DFT results

rock-salt titanium monocarbide | BEEF-vdW | orientation-averaged shear modulus G 180 GPa | polycrystalline Young's modulus E 436 GPa | isotropic Poisson ratio ν 0.209 | second-order elastic constant C11 517 GPa | second-order elastic constant C12 116 GPa | second-order elastic constant C13 116 GPa [observed: shear modulus = 193.1 GPa, Young's modulus = 430 GPa (298 K), Poisson's ratio = 0.19, C11 = 500 GPa (cubic, single crystal, 298 K), C12 = 113 GPa (cubic, single crystal, 298 K)]
argutite (germanium oxide) | revPBE+D3 | orientation-averaged shear modulus G 125 GPa | polycrystalline Young's modulus E 316 GPa | isotropic Poisson ratio ν 0.257 | second-order elastic constant C11 271 GPa | second-order elastic constant C12 169 GPa | second-order elastic constant C13 155 GPa [observed: shear modulus = 150 GPa (tetragonal), Young's modulus = 378 GPa (tetragonal), Poisson's ratio = 0.26 (tetragonal, isotropic average), C11 = 337.2 GPa (rutile structure, 298 K), C12 = 188.2 GPa (single crystal, ultrasonics), C13 = 187.4 GPa (single crystal, ultrasonics)]
potassium fluoride (KF) [Fm3̄m] | revPBE | orientation-averaged shear modulus G 14.3 GPa | polycrystalline Young's modulus E 35.6 GPa | isotropic Poisson ratio ν 0.245 | second-order elastic constant C11 44.4 GPa | second-order elastic constant C12 12.7 GPa | second-order elastic constant C13 12.7 GPa [observed: shear modulus = 16.7 GPa (rock salt, 295 K, Hill average of single-crystal constants, ultrasonic pulse), Young's modulus = 41 GPa, Poisson's ratio = 0.28, C11 = 65.8 GPa (rock salt, single crystal), C12 = 15.2 GPa (cubic, single crystal, 295 K)]
rubidium tetrachlorocuprate(II) (Rb₂CuCl₄) [Cmce] | HSE06 | orientation-averaged shear modulus G 6.65 GPa | polycrystalline Young's modulus E 17.1 GPa | isotropic Poisson ratio ν 0.289 | second-order elastic constant C11 37.4 GPa | second-order elastic constant C12 9.8 GPa | second-order elastic constant C13 10.9 GPa
EuTiO3 [Pm-3m] | r2SCAN0 | orientation-averaged shear modulus G 131 GPa | polycrystalline Young's modulus E 324 GPa | isotropic Poisson ratio ν 0.241 | second-order elastic constant C11 385 GPa | second-order elastic constant C12 121 GPa | second-order elastic constant C13 121 GPa [observed: Young's modulus = 280 GPa (from the resonant ultrasound elastic moduli of Li et al.), C11 = 307.2 GPa (cubic perovskite, single crystal, 288 K, resonant ultrasound spectroscopy), C12 = 107.1 GPa (at 288 K, by resonant ultrasound spectroscopy, on a single crystal)]
diopside (calcium magnesium disilicate) | PBE+D3 | orientation-averaged shear modulus G 69.1 GPa | polycrystalline Young's modulus E 171 GPa | isotropic Poisson ratio ν 0.241 | second-order elastic constant C11 207 GPa | second-order elastic constant C12 72.9 GPa | second-order elastic constant C13 57.7 GPa [observed: shear modulus = 73 GPa (powder, ultrasonic interferometry), Young's modulus = 165 GPa (diopside, polycrystal, quasi-isotropic average), Poisson's ratio = 0.26 (diopside, polycrystal, quasi-isotropic average)]
delta-molybdenum mononitride [P6₃mc] | RPBE | orientation-averaged shear modulus G 200 GPa | polycrystalline Young's modulus E 496 GPa | isotropic Poisson ratio ν 0.237 | second-order elastic constant C11 509 GPa | second-order elastic constant C12 173 GPa | second-order elastic constant C13 204 GPa [observed: shear modulus = 190 GPa (ultrasonic sound velocities)]
α-gadolinium metal | r2SCANh | orientation-averaged shear modulus G 28.2 GPa | polycrystalline Young's modulus E 68.1 GPa | isotropic Poisson ratio ν 0.210 | second-order elastic constant C11 80.8 GPa | second-order elastic constant C12 25.7 GPa | second-order elastic constant C13 13.4 GPa [observed: shear modulus = 21.8 GPa (α, 298 K), Young's modulus = 56.2 GPa (hcp, 293 K), Poisson's ratio = 0.259 (polycrystal, 295 K), C11 = 66.7 GPa (α, hcp, single crystal, 298 K, adiabatic), C12 = 24.99 GPa (hexagonal, single crystal, 298 K), C13 = 20.7 GPa (hexagonal, single crystal, 298 K)]
antifluorite disodium sulfide | revPBE | orientation-averaged shear modulus G 17.0 GPa | polycrystalline Young's modulus E 41.8 GPa | isotropic Poisson ratio ν 0.225 | second-order elastic constant C11 50.2 GPa | second-order elastic constant C12 12.9 GPa | second-order elastic constant C13 12.9 GPa [observed: C11 = 81.4 GPa (antifluorite), C12 = 33.4 GPa (antifluorite)]
ZrGeO4 [I41/a] | vdW-DF2 | orientation-averaged shear modulus G 80.8 GPa | polycrystalline Young's modulus E 211 GPa | isotropic Poisson ratio ν 0.307 | second-order elastic constant C11 349 GPa | second-order elastic constant C12 145 GPa | second-order elastic constant C13 111 GPa
hexavanadium tridecaoxide (V₆O₁₃) [C2/m] | PBE0 | orientation-averaged shear modulus G 74.5 GPa | polycrystalline Young's modulus E 196 GPa | isotropic Poisson ratio ν 0.313 | second-order elastic constant C11 307 GPa | second-order elastic constant C12 141 GPa | second-order elastic constant C13 92.4 GPa
half-Heusler hafnium nickel stannide | r2SCAN+D3 | orientation-averaged shear modulus G 89.3 GPa | polycrystalline Young's modulus E 222 GPa | isotropic Poisson ratio ν 0.241 | second-order elastic constant C11 274 GPa | second-order elastic constant C12 76.8 GPa | second-order elastic constant C13 76.8 GPa [observed: shear modulus = 65.9 GPa (half-Heusler, isotropic polycrystal, printed as c44, RUS), Young's modulus = 161.1 GPa (half-Heusler, polycrystal, hot-pressed, RUS), Poisson's ratio = 0.223 (half-Heusler, polycrystal, hot-pressed)]
alpha-tungsten silicide | PBEsol | orientation-averaged shear modulus G 200 GPa | polycrystalline Young's modulus E 467 GPa | isotropic Poisson ratio ν 0.167 | second-order elastic constant C11 443 GPa | second-order elastic constant C12 128 GPa | second-order elastic constant C13 101 GPa [observed: shear modulus = 204 GPa, Young's modulus = 468 GPa, Poisson's ratio = 0.15 (single crystal, ultrasonic pulse echo at room temperature), C11 = 442.8 GPa, C12 = 121.7 GPa, C13 = 81 GPa]
Na₃Li(SO₄)₂·6H₂O [R3c] | rev-vdW-DF2 | orientation-averaged shear modulus G 16.2 GPa | polycrystalline Young's modulus E 41.8 GPa | isotropic Poisson ratio ν 0.289 | second-order elastic constant C11 57.1 GPa | second-order elastic constant C12 22.9 GPa | second-order elastic constant C13 20.1 GPa
FeSi-type cobalt monosilicide | RPBE | orientation-averaged shear modulus G 111 GPa | polycrystalline Young's modulus E 283 GPa | isotropic Poisson ratio ν 0.273 | second-order elastic constant C11 348 GPa | second-order elastic constant C12 138 GPa | second-order elastic constant C13 138 GPa [observed: C11 = 345.3 GPa (single crystal, 300 K), C12 = 133.2 GPa (single crystal, 6.5 K, sound velocities)]
tephroite (manganese(II) orthosilicate) | revPBE | orientation-averaged shear modulus G 34.7 GPa | polycrystalline Young's modulus E 93.8 GPa | isotropic Poisson ratio ν 0.352 | second-order elastic constant C11 135 GPa | second-order elastic constant C12 77.9 GPa | second-order elastic constant C13 66.4 GPa [observed: shear modulus = 54.6 GPa (olivine, single crystal, 298 K, Hill average of single-crystal constants, resonance), Poisson's ratio = 0.314 (olivine, single crystal, 298 K, Hill average of single-crystal constants, resonance)]
H₂Mg₇O₁₆Si₄ [C2] | rVV10 | orientation-averaged shear modulus G 87.1 GPa | polycrystalline Young's modulus E 215 GPa | isotropic Poisson ratio ν 0.236
ZrB12 [Fm-3m] | HSE06 | orientation-averaged shear modulus G 220 GPa | polycrystalline Young's modulus E 508 GPa | isotropic Poisson ratio ν 0.156 | second-order elastic constant C11 460 GPa | second-order elastic constant C12 139 GPa | second-order elastic constant C13 139 GPa [observed: C11 = 443 GPa (low-temperature measurement), C12 = 129 GPa (low-temperature measurement)]
alpha-quartz-type GaAsO4 [P3121] | vdW-DF2 | orientation-averaged shear modulus G 21.1 GPa | polycrystalline Young's modulus E 53.4 GPa | isotropic Poisson ratio ν 0.263 | second-order elastic constant C11 55.9 GPa | second-order elastic constant C12 22.9 GPa | second-order elastic constant C13 25.2 GPa [observed: C11 = 59.3 GPa (by Brillouin spectroscopy, on a single crystal), C12 = 21.1 GPa (single crystal, Brillouin spectroscopy)]
CrVO4-type indium orthovanadate | BEEF-vdW | orientation-averaged shear modulus G 41.1 GPa | polycrystalline Young's modulus E 105 GPa | isotropic Poisson ratio ν 0.274 | second-order elastic constant C11 188 GPa | second-order elastic constant C12 59.0 GPa | second-order elastic constant C13 62.5 GPa
tetragonal thallium indium selenide | MS2 | orientation-averaged shear modulus G 14.8 GPa | polycrystalline Young's modulus E 37.8 GPa | isotropic Poisson ratio ν 0.278 | second-order elastic constant C11 43.8 GPa | second-order elastic constant C12 16.7 GPa | second-order elastic constant C13 16.0 GPa [observed: C11 = 42.11 GPa (single crystal, ultrasonic pulse-echo overlap), C12 = 12.59 GPa (single crystal, ultrasonic pulse-echo overlap), C13 = 8.93 GPa (single crystal, ultrasonic pulse-echo overlap)]
rhombohedral Sb [R-3m] | BEEF-vdW | orientation-averaged shear modulus G 15.8 GPa | polycrystalline Young's modulus E 39.0 GPa | isotropic Poisson ratio ν 0.233 | second-order elastic constant C11 72.8 GPa | second-order elastic constant C12 21.8 GPa | second-order elastic constant C13 16.5 GPa [observed: shear modulus = 19 GPa, Young's modulus = 80 GPa (293 K), Poisson's ratio = 0.33 (rhombohedral, polycrystal, derived from measured elastic moduli), C11 = 101.3 GPa (single crystal, 295 K), C12 = 32.2 GPa (α-As type), C13 = 26.13 GPa (single crystal, 298 K)]
rock-salt thulium(II) telluride, 4f electrons in the valence | r2SCAN+U | orientation-averaged shear modulus G 28.9 GPa | polycrystalline Young's modulus E 70.2 GPa | isotropic Poisson ratio ν 0.214 | second-order elastic constant C11 101 GPa | second-order elastic constant C12 10.8 GPa | second-order elastic constant C13 10.8 GPa [observed: C11 = 102 GPa, C12 = 6 GPa]
scheelite-type gadolinium lithium fluoride | optB86b-vdW | orientation-averaged shear modulus G 30.3 GPa | polycrystalline Young's modulus E 80.8 GPa | isotropic Poisson ratio ν 0.333 | second-order elastic constant C11 113 GPa | second-order elastic constant C12 54.3 GPa | second-order elastic constant C13 61.4 GPa